DFT results

1. Al4CdP4Te in R3m, uniaxial strain ε = -2% along [11-20]: DFT (PBEsol) average volume per atom 22.3 Å³/atom
2. GaNiCo2 in F-43m: HSEsol average volume per atom 11.4 Å³/atom
3. AgAlO2 in P63/mmc: r2SCAN meta-GGA average volume per atom 11.0 Å³/atom [experiment: volume 11.09 Å³/atom (diffraction)]
4. InRhIrTi in I-4m2: rSCAN average volume per atom 15.6 Å³/atom
5. TiSrLi2O4 in I-42m: BEEF-vdW average volume per atom 12.5 Å³/atom
6. TiLi in P4/nmm: PET-MAD-S 1.6 (machine-learned potential) (remark: doubtful: it relaxed to a cell whose proportions differ from the given one's by over 8%) average volume per atom 18.6 Å³/atom
7. ilmenite-type NbLiO3 in R-3, under biaxial strain of -2% in the (11-20) plane: optB88-vdW average volume per atom 11.0 Å³/atom [experiment: unstrained NbLiO3 (R-3): volume 11.26 Å³/atom (diffraction)]
8. Sn2CdAs2 in R-3m: r2SCAN meta-GGA average volume per atom 24.7 Å³/atom